{"formula": "BaGe2YZn2", "sg": "#164", "case": "fixed BaCaZn2Ge2 cell", "xc": "DFT (PBEsol)", "electrical resistivity at 300 K [μΩ-cm]": 85.8}
{"formula": "CuGeZn", "sg": "#216", "case": "fixed AuZnGe cell", "xc": "r2SCAN meta-GGA", "electrical resistivity at 300 K [μΩ-cm]": 18.7}
{"formula": "PdAu", "sg": "P-3m1", "xc": "DFT (PBEsol)", "remark": "doubtful", "electrical resistivity at 300 K [μΩ-cm]": 8.6, "observed": "PdAu (alloy, Fm-3m): resistivity = 23.53 μΩ cm (293 K, recommended value from a critical evaluation of measurements)"}
{"formula": "IrRh2", "sg": "Immm", "xc": "DFT (PBEsol)", "electrical resistivity at 300 K [μΩ-cm]": 6.1}
{"formula": "AlC2NbTi2", "sg": "#186", "xc": "r2SCAN meta-GGA", "electrical resistivity at 300 K [μΩ-cm]": 36.0}
{"formula": "rock-salt TiC", "sg": "Fm-3m", "case": "+1.5% uniaxial strain along [001], other dimensions held", "xc": "DFT (PBEsol)", "electrical resistivity at 300 K [μΩ-cm]": 13.3, "observed": "unstrained TiC (Fm-3m): resistivity = 50 μΩ cm (293 K)"}
{"formula": "P2ScZr", "sg": "#166", "xc": "r2SCAN meta-GGA", "electrical resistivity at 300 K [μΩ-cm]": 19.4}
{"formula": "AlBa2Si", "sg": "#38", "xc": "DFT (PBEsol)", "electrical resistivity at 300 K [μΩ-cm]": 158.7}
{"formula": "Rh3Sn", "sg": "#221", "xc": "DFT (PBEsol)", "electrical resistivity at 300 K [μΩ-cm]": 23.9}
{"formula": "Mo3TaW2", "sg": "#10", "xc": "r2SCAN meta-GGA", "electrical resistivity at 300 K [μΩ-cm]": 4.9}
{"formula": "BaGaMg2Zn", "sg": "#107", "xc": "r2SCAN meta-GGA", "electrical resistivity at 300 K [μΩ-cm]": 27.8}
{"formula": "PdSn2", "sg": "#58", "xc": "r2SCAN meta-GGA", "electrical resistivity at 300 K [μΩ-cm]": 17.4}
{"formula": "AgBa2Sr2", "sg": "#123", "xc": "DFT (PBEsol)", "electrical resistivity at 300 K [μΩ-cm]": 54.2}
{"formula": "Au", "sg": "Fm-3m", "case": "-3% uniaxial strain along [001]", "xc": "r2SCAN meta-GGA", "remark": "doubtful: the k-mesh, or the interpolation on it, may be too coarse", "electrical resistivity at 300 K [μΩ-cm]": 2.9, "observed": "unstrained Au (fcc, Fm-3m): resistivity = 2.2 μΩ cm (293 K)"}
{"formula": "LaAuSi", "sg": "Pmmm", "xc": "DFT (PBEsol)", "electrical resistivity at 300 K [μΩ-cm]": 42.2}
{"formula": "Al3RhRu2", "sg": "#65", "xc": "DFT (PBEsol)", "electrical resistivity at 300 K [μΩ-cm]": 8.7}